{"formula": "MgTiRhAl", "sg": "F-43m, no. 216", "case": "calculated at 300 K", "xc": "DFT (r2SCAN)", "lattice heat conductivity [W/(m K)]": 12, "lattice contribution to thermal conductivity in the isotopically pure limit [W/(m K)]": 12, "phonon thermal conductivity κph in grains of size 100 nm [W/(m K)]": 7.9, "lattice contribution to the thermal diffusivity [mm²/s]": 4.9, "volumetric heat capacity at constant volume [MJ/(m³ K)]": 2.43, "specific-heat-weighted anharmonic phonon linewidth in percent of frequency": 0.96}
{"formula": "X2-Lu2SiO5", "sg": "C2/c", "case": "at 600 K", "xc": "DFT (r2SCAN)", "lattice heat conductivity [W/(m K)]": 2.0, "lattice contribution to thermal conductivity in the isotopically pure limit [W/(m K)]": 2.0, "phonon thermal conductivity κph in grains of size 100 nm [W/(m K)]": 1.7, "lattice contribution to the thermal diffusivity [mm²/s]": 0.68, "volumetric heat capacity at constant volume [MJ/(m³ K)]": 2.91, "specific-heat-weighted anharmonic phonon linewidth in percent of frequency": 3.9}
{"formula": "SrCuScS3", "sg": "Cmcm, no. 63", "case": "calculated at 300 K", "xc": "DFT (r2SCAN)", "κ_lat (a axis) [W/(m K)]": 4.1, "κL,b [W/(m K)]": 2.1, "lattice thermal conductivity along [001] [W/(m K)]": 2.1}
{"formula": "NiSO4", "sg": "Cmcm", "case": "at 300 K", "xc": "r2SCAN+U", "lattice heat conductivity [W/(m K)]": 11, "lattice contribution to thermal conductivity in the isotopically pure limit [W/(m K)]": 11, "phonon thermal conductivity κph in grains of size 100 nm [W/(m K)]": 7.4, "lattice contribution to the thermal diffusivity [mm²/s]": 4.3, "volumetric heat capacity at constant volume [MJ/(m³ K)]": 2.49, "specific-heat-weighted anharmonic phonon linewidth in percent of frequency": 1.2}
{"formula": "zircon-type erbium orthovanadate", "case": "calculated at 600 K", "xc": "DFT (r2SCAN)", "κ_lat (a axis) [W/(m K)]": 3.6, "κL,b [W/(m K)]": 3.6, "lattice thermal conductivity along [001] [W/(m K)]": 4.6}
{"formula": "lithium orthotitanate", "sg": "Cmcm, no. 63", "case": "calculated at 600 K", "xc": "DFT (r2SCAN)", "κ_lat (a axis) [W/(m K)]": 4.9, "κL,b [W/(m K)]": 4.2, "lattice thermal conductivity along [001] [W/(m K)]": 5.8}
{"formula": "CaPdVO5", "sg": "P-1", "case": "at 600 K", "xc": "DFT (r2SCAN)", "κ_lat (a axis) [W/(m K)]": 1.8, "κL,b [W/(m K)]": 1.6, "lattice thermal conductivity along [001] [W/(m K)]": 2.3}
{"formula": "Ba2SiSe4", "sg": "P2_1/m, no. 11", "case": "calculated at 600 K", "xc": "r2SCAN+rVV10", "lattice heat conductivity [W/(m K)]": 0.48, "lattice contribution to thermal conductivity in the isotopically pure limit [W/(m K)]": 0.48, "phonon thermal conductivity κph in grains of size 100 nm [W/(m K)]": 0.44, "lattice contribution to the thermal diffusivity [mm²/s]": 0.35, "volumetric heat capacity at constant volume [MJ/(m³ K)]": 1.36, "specific-heat-weighted anharmonic phonon linewidth in percent of frequency": 7.1}
{"formula": "arsenopyrite-type FeAsSe", "case": "calculated at 300 K", "xc": "DFT (r2SCAN)", "κ_lat (a axis) [W/(m K)]": 25, "κL,b [W/(m K)]": 25, "lattice thermal conductivity along [001] [W/(m K)]": 26}
{"formula": "Ti7TaC8", "sg": "Fm-3m, no. 225", "case": "calculated at 600 K", "xc": "DFT (r2SCAN)", "remark": "metallic, and in good metals electrons carry most of the heat; by r2SCAN, their part is 55 W/(m K) at 300 K; the lattice part leaves out scattering by electrons, so may be too high", "lattice heat conductivity [W/(m K)]": 12, "lattice contribution to thermal conductivity in the isotopically pure limit [W/(m K)]": 13, "phonon thermal conductivity κph in grains of size 100 nm [W/(m K)]": 8.7, "lattice contribution to the thermal diffusivity [mm²/s]": 3.4, "volumetric heat capacity at constant volume [MJ/(m³ K)]": 3.64, "specific-heat-weighted anharmonic phonon linewidth in percent of frequency": 1.2}
{"formula": "K4ZnP2", "sg": "R-3m, no. 166", "case": "calculated at 300 K", "xc": "r2SCAN+rVV10", "lattice heat conductivity [W/(m K)]": 1.6, "lattice contribution to thermal conductivity in the isotopically pure limit [W/(m K)]": 1.6, "phonon thermal conductivity κph in grains of size 100 nm [W/(m K)]": 1.2, "lattice contribution to the thermal diffusivity [mm²/s]": 1.3, "volumetric heat capacity at constant volume [MJ/(m³ K)]": 1.18, "specific-heat-weighted anharmonic phonon linewidth in percent of frequency": 4.3}
{"formula": "Sn3GeO8", "sg": "Immm, no. 71", "case": "calculated at 600 K", "xc": "DFT (r2SCAN)", "κ_lat (a axis) [W/(m K)]": 16, "κL,b [W/(m K)]": 10, "lattice thermal conductivity along [001] [W/(m K)]": 10}
{"formula": "Lu2ZrO5", "sg": "Cmcm, no. 63", "case": "calculated at 300 K", "xc": "DFT (r2SCAN)", "lattice heat conductivity [W/(m K)]": 12, "lattice contribution to thermal conductivity in the isotopically pure limit [W/(m K)]": 12, "phonon thermal conductivity κph in grains of size 100 nm [W/(m K)]": 6.4, "lattice contribution to the thermal diffusivity [mm²/s]": 5.4, "volumetric heat capacity at constant volume [MJ/(m³ K)]": 2.19, "specific-heat-weighted anharmonic phonon linewidth in percent of frequency": 1.7}
{"formula": "BiAl2SbO8", "sg": "Cmmm, no. 65", "case": "calculated at 300 K", "xc": "DFT (r2SCAN)", "lattice heat conductivity [W/(m K)]": 25, "lattice contribution to thermal conductivity in the isotopically pure limit [W/(m K)]": 25, "phonon thermal conductivity κph in grains of size 100 nm [W/(m K)]": 13, "lattice contribution to the thermal diffusivity [mm²/s]": 9.0, "volumetric heat capacity at constant volume [MJ/(m³ K)]": 2.75, "specific-heat-weighted anharmonic phonon linewidth in percent of frequency": 1.1}
{"formula": "Ba2NbN3", "sg": "C2/c, no. 15", "case": "calculated at 600 K", "xc": "DFT (r2SCAN)", "lattice heat conductivity [W/(m K)]": 1.2, "lattice contribution to thermal conductivity in the isotopically pure limit [W/(m K)]": 1.2, "phonon thermal conductivity κph in grains of size 100 nm [W/(m K)]": 1.0, "lattice contribution to the thermal diffusivity [mm²/s]": 0.60, "volumetric heat capacity at constant volume [MJ/(m³ K)]": 1.94, "specific-heat-weighted anharmonic phonon linewidth in percent of frequency": 6.2}
{"formula": "CdBe2Se3", "sg": "Fdd2", "case": "at 600 K", "xc": "DFT (r2SCAN)", "lattice heat conductivity [W/(m K)]": 3.0, "lattice contribution to thermal conductivity in the isotopically pure limit [W/(m K)]": 3.1, "phonon thermal conductivity κph in grains of size 100 nm [W/(m K)]": 1.7, "lattice contribution to the thermal diffusivity [mm²/s]": 1.6, "volumetric heat capacity at constant volume [MJ/(m³ K)]": 1.94, "specific-heat-weighted anharmonic phonon linewidth in percent of frequency": 2.3}
{"formula": "marcasite-type osmium ditelluride", "case": "calculated at 300 K", "xc": "DFT (r2SCAN)", "κ_lat (a axis) [W/(m K)]": 27, "κL,b [W/(m K)]": 24, "lattice thermal conductivity along [001] [W/(m K)]": 39}
{"formula": "LaAl(PO4)2", "sg": "P-3, no. 147", "case": "calculated at 600 K", "xc": "DFT (r2SCAN)", "lattice heat conductivity [W/(m K)]": 2.0, "lattice contribution to thermal conductivity in the isotopically pure limit [W/(m K)]": 2.0, "phonon thermal conductivity κph in grains of size 100 nm [W/(m K)]": 1.9, "lattice contribution to the thermal diffusivity [mm²/s]": 0.65, "volumetric heat capacity at constant volume [MJ/(m³ K)]": 3.06, "specific-heat-weighted anharmonic phonon linewidth in percent of frequency": 7.1}
{"formula": "Sm(SeO3)Cl", "sg": "Pnma, no. 62", "case": "calculated at 300 K", "xc": "DFT (r2SCAN)", "κ_lat (a axis) [W/(m K)]": 0.89, "κL,b [W/(m K)]": 2.6, "lattice thermal conductivity along [001] [W/(m K)]": 1.5}
{"formula": "CsAc3F10", "sg": "Fm-3m, no. 225", "case": "calculated at 300 K", "xc": "DFT (r2SCAN)", "lattice heat conductivity [W/(m K)]": 1.1, "lattice contribution to thermal conductivity in the isotopically pure limit [W/(m K)]": 1.1, "phonon thermal conductivity κph in grains of size 100 nm [W/(m K)]": 0.94, "lattice contribution to the thermal diffusivity [mm²/s]": 0.56, "volumetric heat capacity at constant volume [MJ/(m³ K)]": 2.02, "specific-heat-weighted anharmonic phonon linewidth in percent of frequency": 7.1}
{"formula": "BaCuF5", "sg": "Immm", "case": "at 300 K", "xc": "DFT (r2SCAN)", "lattice heat conductivity [W/(m K)]": 1.3, "lattice contribution to thermal conductivity in the isotopically pure limit [W/(m K)]": 1.3, "phonon thermal conductivity κph in grains of size 100 nm [W/(m K)]": 1.2, "lattice contribution to the thermal diffusivity [mm²/s]": 0.50, "volumetric heat capacity at constant volume [MJ/(m³ K)]": 2.58, "specific-heat-weighted anharmonic phonon linewidth in percent of frequency": 7.2}
{"formula": "Cs3Fe2S4", "sg": "Pnma", "case": "at 300 K", "xc": "r2SCAN+rVV10", "κ_lat (a axis) [W/(m K)]": 0.51, "κL,b [W/(m K)]": 0.86, "lattice thermal conductivity along [001] [W/(m K)]": 0.37}
{"formula": "barium yttrium oxide", "sg": "Pnma, no. 62", "case": "calculated at 300 K", "xc": "DFT (r2SCAN)", "lattice heat conductivity [W/(m K)]": 5.3, "lattice contribution to thermal conductivity in the isotopically pure limit [W/(m K)]": 5.3, "phonon thermal conductivity κph in grains of size 100 nm [W/(m K)]": 3.7, "lattice contribution to the thermal diffusivity [mm²/s]": 2.3, "volumetric heat capacity at constant volume [MJ/(m³ K)]": 2.26, "specific-heat-weighted anharmonic phonon linewidth in percent of frequency": 2.1, "observed": "thermal conductivity 3.9 W/(m K) (polycrystal, 88% dense, 298 K, laser flash with Neumann-Kopp heat capacity)"}
{"formula": "YCuS2", "sg": "Pnma", "case": "at 300 K", "xc": "DFT (r2SCAN)", "lattice heat conductivity [W/(m K)]": 1.8, "lattice contribution to thermal conductivity in the isotopically pure limit [W/(m K)]": 1.8, "phonon thermal conductivity κph in grains of size 100 nm [W/(m K)]": 1.3, "lattice contribution to the thermal diffusivity [mm²/s]": 0.96, "volumetric heat capacity at constant volume [MJ/(m³ K)]": 1.85, "specific-heat-weighted anharmonic phonon linewidth in percent of frequency": 5.8}